Calculated properties

CaCu₂SiSe₂Te₂ (C2, No. 5) by HSE06 (remark: without LO-TO splitting) -> top zone-centre optical mode 396 1/cm
RuPt₂Cd (P4/mmm, No. 123) by PBEsol (remark: without LO-TO splitting) -> top zone-centre optical mode 216 1/cm
Pb₃Sn₃Se₂Te₄ (C2/m, No. 12), under biaxial strain of +1.5% in the (010) plane by r²SCAN (remark: without LO-TO splitting) -> top zone-centre optical mode 131 1/cm
ZrTiAg (I4mm, No. 107) by EAM (force field) (remark: without LO-TO splitting) -> top zone-centre optical mode 222 1/cm
Rb2AlF6 (P-3m1), on the lattice of K2AlF6 by PBEsol (remark: without LO-TO splitting) -> top zone-centre optical mode 578 1/cm
Ca2YS3 (P-3m1), -3% uniaxial strain along [0001] by PBEsol (remark: without LO-TO splitting) -> top zone-centre optical mode 310 1/cm
α-NSe, pressure: 0.5 GPa by rVV10 (remark: without LO-TO splitting) -> top zone-centre optical mode 746 1/cm
SrCuO₂ (Cmcm, No. 63), -3% biaxial strain in (010), no Poisson relaxation by PET-OMAD-S (machine-learned potential) (remark: without LO-TO splitting) -> top zone-centre optical mode 643 1/cm; vs measured: unstrained SrCuO2 (Cmcm): highest zone-centre phonon = 580 cm⁻¹ (single crystal, polarized far-infrared reflectivity fit)
titanium mononitride (P6̄2m, No. 189) by SevenNet-0 (machine-learned potential) (remark: without LO-TO splitting) -> top zone-centre optical mode 577 1/cm
Ga₅PAsSb₃ (R3m, No. 160), uniaxial strain ∥ [112̄0]: +1% by r²SCAN (remark: without LO-TO splitting) -> top zone-centre optical mode 345 1/cm
CrGa₂ (P6/mmm, No. 191) by HSE06 (remark: without LO-TO splitting) -> top zone-centre optical mode 224 1/cm
Zr₂Ni₂Sn (Cmmm, No. 65), under biaxial strain of -0.75% in the (010) plane by PBEsol (remark: without LO-TO splitting) -> top zone-centre optical mode 262 1/cm
carbon (R3̄m, No. 166), +3.6% axial strain along [0001] at fixed cross-section by r²SCAN+rVV10 (remark: doubtful: the k-mesh, or the interpolation on it, may be too coarse; without LO-TO splitting) -> top zone-centre optical mode 1612 1/cm; vs measured: unstrained C (diamond, Fd-3m): highest zone-centre phonon = 1332 cm⁻¹ (single crystal, T2g, Raman)
ZnPbF6 (R-3), +3% uniaxial strain along [1-100] by MACE-MPA-0 (machine-learned potential) (remark: without LO-TO splitting) -> top zone-centre optical mode 499 1/cm
Sc₃Sb₂Te (P3̄m1, No. 164) by PBEsol (remark: without LO-TO splitting) -> top zone-centre optical mode 227 1/cm
GaAl₂P₃ (P3m1, No. 156) by PBEsol (remark: without LO-TO splitting) -> top zone-centre optical mode 441 1/cm
Rh2PdZn3 (P4/mmm) by HSE12s (remark: without LO-TO splitting) -> top zone-centre optical mode 222 1/cm
LaNbAl₄ (F4̄3m, No. 216) by r²SCAN (remark: without LO-TO splitting) -> top zone-centre optical mode 420 1/cm
CaPd₂Ag₄ (I4/mmm, No. 139) by r²SCAN (remark: without LO-TO splitting) -> top zone-centre optical mode 217 1/cm
CsNaHgF₆ (P3m1, No. 156) by PET-MAD-S 1.6 (machine-learned potential) (remark: without LO-TO splitting) -> top zone-centre optical mode 469 1/cm
wolframite indium orthoniobate by HSE06 (remark: without LO-TO splitting) -> top zone-centre optical mode 825 1/cm; vs measured: highest zone-centre phonon = 817 cm⁻¹ (powder, Raman spectroscopy)
PdS₂Cl₆ (P1̄, No. 2), pressure: 3 GPa by r²SCAN+D3(BJ) (remark: doubtful: it relaxed to a cell whose proportions differ from the given one's by over 8%; without LO-TO splitting) -> top zone-centre optical mode 506 1/cm
CaSn2Br6 (R-3m), on the lattice of CaPb2Br6 by r²SCAN+rVV10 (remark: without LO-TO splitting) -> top zone-centre optical mode 225 1/cm
Sn₂Ge₂S₂TeSe (Pm, No. 6) by rVV10 (remark: without LO-TO splitting) -> top zone-centre optical mode 246 1/cm
Cs₂PdH₆ (Fm3̄m, No. 225) by PBEsol (remark: without LO-TO splitting) -> top zone-centre optical mode 1946 1/cm
ScIrRhGa (F4̄3m, No. 216), using the ScIrCoGa cell parameters by BEEF-vdW (remark: without LO-TO splitting) -> top zone-centre optical mode 291 1/cm
BaNiF6 (R-3m), +1% uniaxial strain along [1-100] by r²SCAN (remark: without LO-TO splitting) -> top zone-centre optical mode 633 1/cm
Ga₃Al₄Sb₇ (R3m, No. 160) by PBEsol (remark: without LO-TO splitting) -> top zone-centre optical mode 325 1/cm
CaY₂InS (P4/mmm, No. 123), using the CaLa₂InS cell parameters by HSE06 (remark: without LO-TO splitting) -> top zone-centre optical mode 394 1/cm
Ga₅P₃Sb₂ (R3m, No. 160) by r²SCAN (remark: without LO-TO splitting) -> top zone-centre optical mode 365 1/cm
SrZrP₂O₈ (C2/m, No. 12), using the BaZrP₂O₈ cell parameters by PBEsol (remark: without LO-TO splitting) -> top zone-centre optical mode 1156 1/cm
Sc₂MnIr₂Sn (P3̄m1, No. 164) by HSE06 (remark: without LO-TO splitting) -> top zone-centre optical mode 281 1/cm